DFT results

compound	space group	case	method	remark	result	lab value
Ti3SeS5	#157	-	HSE06+D3(BJ)	-	shear modulus (VRH average) 40.16 GPa; polycrystalline Young's modulus (Hill) 95.10 GPa; highest Gamma-point phonon wavenumber of the calculated cell 406.9 cm⁻¹; excess enthalpy over a mechanical mixture of P-3m1 TiSe2 and P-3m1 TiS2 1.477 meV per atom; Voigt-Reuss-Hill Poisson ratio ν_VRH 0.184	-
Nb-W compound Nb2W	#139	-	r²SCAN	-	average volume per atom 17 A^3/atom	-
Ca2Cs2SbAs	#99	-	r²SCAN	-	average volume per atom 40 A^3/atom	-
Pd2AuZn3	P4/mmm	-	HSE06	-	formation energy per atom -0.6 eV per atom	-
Y-Sc-Au-Ag compound YScAuAg	#99	-	r²SCAN	-	formation energy per atom -0.6 eV per atom	-
NaGaGeO4	I-4	-	HSE06	-	calculated VBM–CBM gap 5.2 eV	-
N2H8AtCl	#216	at 6 GPa	PBEsol	-	lowest ω_opt(Γ) (< 0 if imaginary) 113.1 cm⁻¹; average ε∞ 3.793; direction-averaged n(0) 1.948; linear birefringence (e-ray index minus o-ray index) 0.000	-
ScRuNiIn	F-43m	-	LDA	without LO-TO splitting	highest optical phonon frequency at Γ 241 cm⁻¹	-
KAlSi (potassium aluminum silicide)	#187	-	PBEsol	-	calculated VBM–CBM gap 0.2 eV	-
CaBeGe (calcium beryllium germanide)	#216	-	PBEsol	-	directional harmonic mean hole mass ⟨1/mh*⟩⁻¹ 0.384 m_0; C11 113.0 GPa; C12 26.81 GPa; C44 -1.25 GPa	-
BAl2N3	#36	-	PET-OMAD-S (machine-learned potential)	-	average volume per atom 9 A^3/atom	-
ScInAl2N4 (scandium indium aluminum nitride)	#166	at 10 GPa	DD-RSH-CAM	-	calculated VBM–CBM gap 3.1 eV	-
Ba2NbO4	I4/mmm	-	PBEsol	-	formation energy per atom -2.9 eV per atom	-
BiNa2OF5	#107	-	LDA	doubtful	directional harmonic mean hole mass ⟨1/mh*⟩⁻¹ 3.240 m_0	-
Al6InSb3As4	#12	-	PET-MAD-S 1.6 (machine-learned potential)	-	shear modulus (VRH average) 29.46 GPa; polycrystalline Young's modulus (Hill) 77.58 GPa; Voigt-Reuss-Hill Poisson ratio ν_VRH 0.317; longitudinal acoustic velocity (polycrystalline average) 4.565 km s⁻¹; polycrystalline shear wave velocity 2.364 km s⁻¹; Debye temperature from elastic constants 284.7 K	-
YPtSb (yttrium platinum antimonide)	#216	-2.25% uniaxial strain along [111]	PBEsol	-	average volume per atom 23 A^3/atom	unstrained YPtSb (F-43m): volume 23.05 Å³/atom (diffraction)
Fe3GaAl2	P4/mmm	-	HSE06	doubtful: it relaxed to a cell whose proportions differ from the given one's by over 8%	DOS within ~0.2 eV of EF 0.257 states/eV per atom; spin polarisation in the vicinity of the Fermi level -27.49 %; maximum local spin moment 2.882 μB	-
Ta-Cu compound TaCu2	#139	-	PBEsol	-	DOS within ~0.2 eV of EF 0.774 states/eV per atom; average band velocity magnitude at EF 5.517 10⁵ m/s; shear modulus (VRH average) 55.34 GPa; polycrystalline Young's modulus (Hill) 150.9 GPa; C11 230.3 GPa; C12 161.6 GPa	-
PbGe (lead germanide)	#44	-	r²SCAN	-	DOS within ~0.2 eV of EF 0.178 states/eV per atom	-
orthorhombic SiS2	Ibam	-1.5% uniaxial strain along [100]	PBEsol+D3(BJ)	doubtful: it relaxed to a cell whose proportions differ from the given one's by over 8%	lowest ω_opt(Γ) (< 0 if imaginary) 95.05 cm⁻¹	-
Mg-Ru-Pd-In compound MgRuPdIn	#216	-0.8% biaxial strain in the (111) plane	LDA	-	average volume per atom 15 A^3/atom	-
L12 Rh3Zr	-	-	WC	-	calculated VBM–CBM gap 0.0 eV	-
W-Ag-Cu-Al compound W2Ag2CuAl3	#99	-	r²SCAN	-	average volume per atom 15 A^3/atom	-
Ge2SeTe	#25	-	optPBE-vdW	-	formation energy per atom -0.2 eV per atom	-
WRb2O2F4	#12	on the lattice of K2WO2F4	r²SCAN	-	average nearest-neighbour interatomic distance 2.086 Å; average of the 12 shortest interatomic distances from the Rb site 2.938 Å	-
NaCaLaBr6 (sodium calcium lanthanum bromide)	#143	-	PET-MAD-S 1.6 (machine-learned potential)	-	shear modulus (VRH average) 15.65 GPa; polycrystalline Young's modulus (Hill) 41.03 GPa; C11 52.28 GPa; C12 23.28 GPa; C13 30.78 GPa; C33 51.39 GPa	-
Sc-Ru-Ga compound ScRuGa	#63	-	optB88-vdW	doubtful: it includes the strain energy of another functional's geometry	formation energy per atom -0.6 eV per atom	-
Mg2STe	#156	-1% uniaxial strain along [0001]	sX-LDA	-	calculated smallest direct gap 2.042 eV; strain energy 0.498 meV per atom; uniaxial stress σ (positive in tension) -0.572 GPa	-
YIn3Cu4O8	R-3m	-	PBEsol	-	formation energy per atom -1.5 eV per atom	-
Zr2S2SeTe	#156	-	r²SCAN+D3(BJ)	-	DOS within ~0.2 eV of EF 0.222 states/eV per atom	-
BaCaAg2Te2F2	P4mm	-	AM05	doubtful: it includes the strain energy of another functional's geometry	formation energy per atom -1.8 eV per atom	-
Ca2Pt3Ag	R-3m	-	r²SCAN	-	ab-plane electron-phonon resistivity at room temperature 20.86 uOhm cm; phonon-induced electrical resistivity in the c direction at room temperature 20.50 uOhm cm; electron-phonon coupling parameter 0.347; electronic mean free path at room temperature 8.066 nm	-